DFT-PBEsol run on MnZnO2 (space group #156), -3% (0001) biaxial strain finished: a-axis lattice constant = 3.191 Å, lattice parameter c = 5.502 Å, density = 5.213 g/cm³, ⟨dNN⟩ = 1.972 Å, minimum first-shell distance around Mn = 2.000 Å, maximum distance from Mn to its first-shell neighbors = 2.022 Å
DFT-PBEsol run on Pd3PtAl3Ge (space group #146), -0.8% (0001) biaxial strain finished: a-axis lattice constant = 6.857 Å, lattice parameter c = 8.454 Å, density = 9.667 g/cm³, ⟨dNN⟩ = 2.572 Å, minimum first-shell distance around Pd = 2.570 Å, maximum distance from Pd to its first-shell neighbors = 3.020 Å
PBE+U run on KFeS2O8 (space group C2/m) finished: a-axis lattice constant = 8.358 Å, cell parameter along the b axis = 5.217 Å, lattice parameter c = 8.047 Å, β (conventional cell) = 94.10 degrees [observed: a = 8.152, b = 5.151, c = 7.875 Å (powder X-ray diffraction, on the paper's own axes)]
DFT-PBE run on CsYTi2O6 (space group #123), under 2.5 GPa finished: a-axis lattice constant = 3.971 Å, lattice parameter c = 7.777 Å, density = 5.599 g/cm³, ⟨dNN⟩ = 2.109 Å, minimum first-shell distance around O = 1.902 Å, maximum distance from O to its first-shell neighbors = 2.004 Å
DFT-PBE run on ScF3 (space group Pm-3m) finished: a-axis lattice constant = 4.070 Å, density = 2.511 g/cm³, ⟨dNN⟩ = 2.035 Å [observed: a = 4.014 Å (295 K, powder X-ray diffraction), density = 2.53 g/cm³ (293 K)]
DFT-PBE run on Y11OsFe3 (space group #225) finished: a-axis lattice constant = 14.47 Å
DFT-PBE run on CrFe3O6 (space group #146), +1% (0001) biaxial strain finished: a-axis lattice constant = 5.067 Å, lattice parameter c = 13.69 Å, density = 5.164 g/cm³, ⟨dNN⟩ = 1.945 Å, minimum first-shell distance around Cr = 1.942 Å, maximum distance from Cr to its first-shell neighbors = 2.011 Å
DFT-PBE run on NdGeSi (space group #74), -3% (001) biaxial strain finished: a-axis lattice constant = 4.012 Å, cell parameter along the b axis = 4.155 Å, lattice parameter c = 15.34 Å, density = 6.364 g/cm³, ⟨dNN⟩ = 2.662 Å, minimum first-shell distance around Si = 2.351 Å
DFT-r2SCAN run on KSrZrNbO6 (space group #129) finished: a-axis lattice constant = 5.773 Å, lattice parameter c = 8.164 Å, density = 4.966 g/cm³, ⟨dNN⟩ = 2.174 Å, minimum first-shell distance around K = 2.878 Å, maximum distance from K to its first-shell neighbors = 2.895 Å
DFT-PBEsol run on Co2PtNiSi4 (space group #6), under 6 GPa finished: a-axis lattice constant = 5.149 Å, cell parameter along the b axis = 3.276 Å, lattice parameter c = 5.748 Å, density = 8.289 g/cm³, ⟨dNN⟩ = 2.270 Å, minimum first-shell distance around Si = 2.209 Å
DFT-PBEsol run on Pd6AlBi (space group P4/mmm), -1.5% uniaxial strain along [001] finished: a-axis lattice constant = 3.990 Å, lattice parameter c = 7.767 Å, density = 11.74 g/cm³, ⟨dNN⟩ = 2.727 Å, minimum first-shell distance around Bi = 2.821 Å, maximum distance from Bi to its first-shell neighbors = 2.875 Å
DFT-PBE run on Ag5CuGaSn (space group #25), under 7.5 GPa finished: a-axis lattice constant = 4.584 Å, cell parameter along the b axis = 5.803 Å, lattice parameter c = 4.959 Å, density = 9.961 g/cm³, ⟨dNN⟩ = 2.780 Å, minimum first-shell distance around Ag = 2.747 Å
DFT-PBEsol run on NaCl-type CeO finished: a-axis lattice constant = 4.914 Å, density = 8.737 g/cm³, ⟨dNN⟩ = 2.457 Å [observed: a = 5.089 Å (powder), density = 7.9 g/cm³]
DFT-PBEsol run on TaTi2VSi4 (space group Pmm2), at 16 GPa finished: a-axis lattice constant = 3.392 Å, cell parameter along the b axis = 7.413 Å, lattice parameter c = 4.150 Å, density = 7.001 g/cm³, ⟨dNN⟩ = 2.503 Å, minimum first-shell distance around Si = 2.489 Å
DFT-PBEsol run on LaRu3SiSb (space group #187), ε_[1-100] = -0.8%, uniaxial finished: a-axis lattice constant = 5.712 Å, lattice parameter c = 3.804 Å, density = 9.100 g/cm³, ⟨dNN⟩ = 2.615 Å, minimum first-shell distance around Si = 2.451 Å, maximum distance from Si to its first-shell neighbors = 2.460 Å
PBE+D3(BJ) run on Rb3HI2 (space group #123) finished: a-axis lattice constant = 4.980 Å, lattice parameter c = 11.44 Å, density = 2.992 g/cm³, ⟨dNN⟩ = 3.268 Å
DFT-PBEsol run on Fe4S2TeSe (space group #187) (remark: doubtful) finished: a-axis lattice constant = 3.385 Å, lattice parameter c = 10.88 Å
rev-vdW-DF2 run on 2H-WSe2 (space group #194) finished: a-axis lattice constant = 3.302 Å, lattice parameter c = 13.11 Å, density = 9.172 g/cm³, ⟨dNN⟩ = 2.544 Å [observed: a = 3.282, c = 12.96 Å (2H hexagonal, quoted from earlier work), density = 9.2 g/cm³]
DFT-PBE run on Ga3BP4 (space group #160) finished: a-axis lattice constant = 3.732 Å, lattice parameter c = 36.86 Å, density = 3.853 g/cm³, ⟨dNN⟩ = 2.223 Å
DFT-PBE run on CoAu2Ag (space group Pmm2), +1% biaxial strain in the (001) plane finished: a-axis lattice constant = 2.811 Å, cell parameter along the b axis = 4.660 Å, lattice parameter c = 5.054 Å, density = 14.06 g/cm³, ⟨dNN⟩ = 2.811 Å, minimum first-shell distance around Ag = 2.811 Å
PBE+U run on RbHg3CoF9 (space group P-6c2) finished: a-axis lattice constant = 7.010 Å, lattice parameter c = 13.11 Å
DFT-PBEsol run on Co3PtSi4 (space group #146) finished: a-axis lattice constant = 6.349 Å, lattice parameter c = 7.881 Å, density = 8.769 g/cm³, ⟨dNN⟩ = 2.342 Å
DFT-PBE run on CdS (space group #186), under 0.5 GPa finished: a-axis lattice constant = 4.188 Å, lattice parameter c = 13.65 Å, density = 4.628 g/cm³, ⟨dNN⟩ = 2.562 Å, minimum first-shell distance around S = 2.561 Å, maximum distance from S to its first-shell neighbors = 2.565 Å [observed: CdS (wurtzite, P63mc) at ambient pressure: density = 4.83 g/cm³]
DFT-PBE run on HfTiZr2O8 (space group #111), ε_[001] = +3%, uniaxial finished: a-axis lattice constant = 5.058 Å, lattice parameter c = 5.241 Å, density = 6.647 g/cm³, ⟨dNN⟩ = 2.006 Å, minimum first-shell distance around O = 1.874 Å, avg. transverse strain εT = -0.838 %